According to PBEsol, SnPt$_{5}$P in No. 123 has a mean atomic volume of 15.7 A^3/atom.
According to PBEsol, Zn$_{2}$Mg$_{2}$La in No. 139 has a mean atomic volume of 22.3 A^3/atom.
At the r2SCAN level, RuBiK$_{2}$O$_{6}$ in No. 225 (remark: doubtful) shows a mean atomic volume of 14.6 A^3/atom.
According to PBEsol, In$_{4}$CdP$_{4}$S in No. 160 has a mean atomic volume of 25.3 A^3/atom.
According to PBEsol, ZnO in No. 87 has a mean atomic volume of 14.0 A^3/atom. In the lab, ZnO (P63mc) shows a volume of 11.90 Å³/atom (298 K, diffraction).
At the r²SCAN+rVV10 level, Pb$_{5}$Se$_{4}$Te in No. 166 ((0001) plane strained biaxially by +2%) shows a mean atomic volume of 30.4 A^3/atom.
At the HSE06 level, SnSr$_{2}$O$_{4}$ in No. 64 ((100) plane strained biaxially by -3%) shows a mean atomic volume of 14.3 A^3/atom.
At the r2SCAN level, Si$_{4}$C$_{3}$Ge in No. 121 (+0.8% [001] uniaxial strain) shows a mean atomic volume of 12.6 A^3/atom.
At the r2SCAN level, CuMoCa$_{2}$N$_{2}$ in No. 47 shows a mean atomic volume of 16.5 A^3/atom.
According to r2SCAN, W2NbMo in P-1 has a mean atomic volume of 16.3 A^3/atom.
According to LDA, CsCl-type PdCa has a mean atomic volume of 19.8 A^3/atom.
According to PBEsol, Sn$_{3}$CuBa in No. 107 ((100) plane strained biaxially by +1%) has a mean atomic volume of 26.2 A^3/atom.
According to HSEsol, NiRu$_{2}$Mo in No. 187 has a mean atomic volume of 13.0 A^3/atom.
At the r²SCAN+D3(BJ) level, AuO$_{2}$F$_{6}$ in No. 2 (P = 4 GPa) shows a mean atomic volume of 11.5 A^3/atom. In experiments on AuO2F6 (P-1) at ambient pressure, the volume is 13.06 Å³/atom (diffraction).
According to r2SCAN, Cd$_{3}$Mg$_{2}$Te$_{5}$ in No. 160 ((10$\bar{1}$0) plane strained biaxially by -3%) has a mean atomic volume of 33.6 A^3/atom.
At the PET-OMAD-S (machine-learned potential) level, LaYAl2In2 in P-3m1 shows a mean atomic volume of 24.0 A^3/atom.
At the HSE06 level, Ag2CdVS2Te2 in Fmm2, orthorhombic shows a mean atomic volume of 27.2 A^3/atom.
According to SCAN+rVV10, MgCa$_{2}$NP in No. 123 has a mean atomic volume of 18.6 A^3/atom.
At the PBEsol level, Mo$_{2}$AgLaO$_{8}$ in No. 82 (P = 15 GPa) shows a mean atomic volume of 11.9 A^3/atom.
According to rigid-ion Morse (force field), SiGe$_{3}$O$_{8}$ in No. 81 ((001) plane strained biaxially by -2.4%) has a mean atomic volume of 19.4 A^3/atom.
According to PBEsol, BeZnCd2SeTe3 in Amm2 has a mean atomic volume of 27.8 A^3/atom.
According to OFR2, CoGaGe in F-43m has a mean atomic volume of 14.4 A^3/atom.
According to r2SCAN, AlAs4GaIn2 in No. 121 has a mean atomic volume of 25.5 A^3/atom.
According to PBEsol, Sn$_{4}$ZnSeTe$_{4}$ in No. 107 has a mean atomic volume of 28.5 A^3/atom.
At the HSE06 level, MnFePt2 in I-4m2 shows a mean atomic volume of 14.8 A^3/atom.
At the HSE06 level, BeLi$_{2}$SiTe$_{4}$ in No. 82 (P = 4 GPa) shows a mean atomic volume of 24.7 A^3/atom.
At the r²SCAN+rVV10 level, SnCl$_{2}$ in No. 12 ((100) plane strained biaxially by +1.2%) shows a mean atomic volume of 27.1 A^3/atom. As measured, unstrained SnCl2 (Pnma) has a volume of 26.49 Å³/atom (diffraction).
At the vdW-DF-C09 level, Pd$_{2}$ScSi$_{2}$ in No. 139 shows a mean atomic volume of 15.8 A^3/atom.
According to PBEsol, Mo2BP in P63/mmc has a mean atomic volume of 12.6 A^3/atom.
At the PBEsol level, Al5AsSb4 in R3m (at 2 GPa) shows a mean atomic volume of 27.1 A^3/atom.
According to WC, Ti$_{2}$PbCaO$_{6}$ in No. 38 (remark: doubtful: it relaxed to a cell whose proportions differ from the given one's by over 8%) has a mean atomic volume of 12.1 A^3/atom.
At the HSE06 level, Si$_{5}$C$_{3}$Sn$_{2}$ in No. 44 shows a mean atomic volume of 15.8 A^3/atom.